1. C15 LaNi2 (space group Fd-3m), Pt substituting for Ni, 1 in 16: r²SCAN DOS within ~0.4 eV of E_F 0.632 states/eV per atom
2. NiCo8Nb2Ta (space group Pmm2, orthorhombic), manganese-for-cobalt substitution (site 4 of 8), dopant: Mn, 6.25%: PBE (remark: doubtful) net magnetic moment of the simulation cell (spin only) 7.108 μB
3. Hf3ZrN4 (space group Pm-3m), neutral N vacancy (next to 6 Hf), 32-atom cell, from the pure elements: LDA (remark: doubtful: it includes the strain energy of another functional's geometry) formation enthalpy 4.27 eV
4. AlGaTi (space group I-4m2, tetragonal), zinc-for-aluminum substitution (next to 8 Al and 4 Ti), 1/8 substitution: PBE unit-cell edge length a 3.943 Å, unit-cell edge length c 24.38 Å, mean dopant–neighbour distance over the 12 closest atoms 2.802 Å, atomic volume change ΔΩ/Ω_0 -0.310 %
5. L11 PtCo, zinc-for-cobalt substitution, dopant: Zn, 6.25%: PBEsol unit-cell edge length a 2.673 Å, unit-cell edge length c 12.71 Å, mean dopant–neighbour distance over the 12 closest atoms 2.694 Å, atomic volume change ΔΩ/Ω_0 0.372 %
6. SnNbS4 (space group P2/m, monoclinic), two-dimensional crystal, 1 monolayer: r2SCAN+D3(BJ) cleavage energy E_cl 0.35 J m⁻²
7. Cu2Co, (0001)-oriented film, t_film ≈ 13 Å, surface ∥ parent {111}_cubic, outermost Cu → Mg: PBE mean nearest-neighbour (NN) spacing 2.520 Å, distance between the outermost atomic planes 10.95 Å, nearest-neighbor distance between a substituted site and the rest of the film 2.724 Å
8. polar orthorhombic zirconium(IV) oxide: r²SCAN volume 11.4 A^3/atom; vs observed: volume = 11.28 Å³/atom (diffraction)